Simulation summary

Crystal; Space group; Method; Volume [Å³/atom]; experiment
SrNb2Se4; Cmm2; r2SCAN+rVV10; 23.8; -
Mg11As4Se5; C2/m; r²SCAN; 25.1; -
Pd4Ga3Sn; P21; r²SCAN; 15.8; -
Ba3Ir2O9; R-3c; r²SCAN; 14.6; -
neodymium indate (NdInO3); Pnma; r²SCAN; 13.7; -
Mo3OsIr3; P63/m; r2SCAN+rVV10; 14.6; -
NiAlO(AsO4); Pnma; r2SCAN+U; 10.8; -
Sr3Bi2Al2O3; R32; r²SCAN; 24.6; -
Mg4ScHf3N8; R-3m; r²SCAN; 11.1; -
Sr3Ni4; P-3m1; r2SCAN+rVV10; 25.6; -
MnAlSi; I4mm; r²SCAN; 11.9; -
Ac3IrC4; C2/m; r2SCAN+rVV10; 19.6; -
SiP; C2/m; HSE; 23.6; SiP (Cmc21): volume 20.64 Å³/atom (293 K, diffraction)
ZnTeO4; P21/c; r²SCAN; 11.3; -
copper aluminum disulfide (CuAlS2); Pmc21; r2SCAN+rVV10; 18.2; CuAlS2 (I-42d): volume 18.38 Å³/atom (diffraction)
Ca2CuAl2Si3; P3m1; r²SCAN; 20.7; -
Be2SnSiP4; I-4; HSE; 18.1; -
Li4CdZnIn4Se4S6; P21/m; r²SCAN; 24.2; -
Na3AgGeNb2TeO12; C2; r²SCAN; 13.4; -
Ag2TiS3; P3; r2SCAN+rVV10; 19.6; -
Ni10Ir5OsTe32; C2; r²SCAN; 24.3; -
Na6MgCd8Al8P16; P1; r²SCAN; 21.2; -
La4Os12Ir3As49; R-3; r²SCAN; 18.7; -
Rb2Zn2O3; C2/m; HSE; 16.7; -